perovskite RhLaO3, on the r2SCAN structure by r2SCANh → calculated bandgap 1.72 eV; vs observed: band gap = 1.6 eV (perovskite, approximate value)
BiCu3O8Se2Cl [Pmmn, #59] by HSE06+D3 → calculated bandgap 3.28 eV
Gd3Ga5O12 [Ia-3d] by vdW-DF-cx → calculated bandgap 3.29 eV; vs observed: band gap = 5.7 eV (garnet, 298 K)
orpiment (As2S3) by DFT (LDA) → calculated bandgap 1.26 eV; vs observed: band gap = 2.5 eV (monoclinic)
herzenbergite (SnS) by r2SCAN0 → calculated bandgap 2.17 eV; vs observed: band gap = 1.07 eV
bertrandite Be4Si2O9H2 by optB88-vdW → calculated bandgap 5.93 eV
Be2C [Fm-3m] by DFT-PBEsol → calculated bandgap 1.07 eV
In6S7 [P21/m, #11] by AM05 → calculated bandgap 0.16 eV; vs observed: band gap = 0.93 eV (optical band-edge spectroscopy)
rock-salt SrO [Fm-3m, #225], on the r2SCAN structure by QSGW → calculated bandgap 7.30 eV; vs observed: band gap = 5.8 eV
GaAgTe2 [I-42d, #122] by revPBE+D3 → calculated bandgap 0.47 eV; vs observed: band gap = 1.32 eV (chalcopyrite, 300 K)
Na2SiO3 [Cmc21] by DFT-PBEsol → calculated bandgap 3.89 eV
chalcostibite CuSbS2, on the r2SCAN+rVV10 structure by r2SCANh → calculated bandgap 1.58 eV; vs observed: band gap = 1.5 eV (approximate)